Within MACE-MPA-0 (machine-learned potential), Sc2ZnGeO6 in P-6m2, hexagonal is found to have a lowest ω_opt(Γ) (< 0 if imaginary) of -42.99 cm^-1.

TiHfSi2 in P21/m, monoclinic (uniaxial [100] strain of -2.4%, laterally clamped) was studied in GGA-PBE, where its average nearest-neighbor distance ⟨dNN⟩ equals 2.514 Å, its shortest Ti–X distance (X in the first shell) equals 2.591 Å and its longest Ti–neighbour distance in the first coordination sphere equals 2.807 Å.

Within GGA-PBEsol, CuZrSi2 in P4/nmm, tetragonal is found to have a lattice parameter a of 3.671 Å, a c-axis length of 8.958 Å, a density ρ of 5.803 g/cc and an average nearest-neighbor distance ⟨dNN⟩ of 2.526 Å.

Au3RbSe2 in P-3m1, trigonal (+3.6% equibiaxial strain in (0001)) was studied in PET-OMat-S (machine-learned potential), where its V/N equals 33.2 Å3/atom. As measured, unstrained Au3RbSe2 (P-3m1) has a volume of 28.17 Å³/atom (diffraction).

LiAlSe2 in R-3m was studied in GW (G₀W₀@PBE), where its calculated Eg (direct) equals 3.138 eV. In the lab, LiAlSe2 (Pna21) shows a band gap of 3.6 eV (powder, optical band gap).

chalcopyrite AlCuTe2 was studied in GGA-PBEsol, where its formation energy from the elements equals -0.29 eV atom⁻¹.

Co3NiSi8 in C2/m was studied in GFN1-xTB (tight binding), where its V/N equals 13.9 Å3/atom.

Y2O3 in R-3c, rhombohedral was studied in GGA-PBEsol, where its V/N equals 14.3 Å3/atom. When Y2O3 (Ia-3) is measured, the volume is 14.91 Å³/atom (diffraction).

Within GGA-PBE, NbTaLi2Se6 in R3, rhombohedral is found to have a conduction-band effective mass of 0.62 m_e.

Within SevenNet-l3i5 (machine-learned potential), alpha-GaPO4 in P3121, trigonal (external pressure of 8 GPa) is found to have a V/N of 11.6 Å3/atom. In the lab, GaPO4 (P3121) at ambient pressure shows a volume of 12.60 Å³/atom (173 K, diffraction).

Within GGA-PBEsol, Mn2As in P4/nmm, tetragonal (-2.4% strain applied along the [110] axis) is found to have a V/N of 12.9 Å3/atom. When unstrained Mn2As (P4/nmm) is measured, the volume is 14.86 Å³/atom (diffraction).

Within PBE+D3(BJ), BiVSe4 in P-6m2 (+1% biaxial strain in the (0001) plane) is found to have an out-of-plane strain ε⊥ for the (0001) orientation of -0.864 %.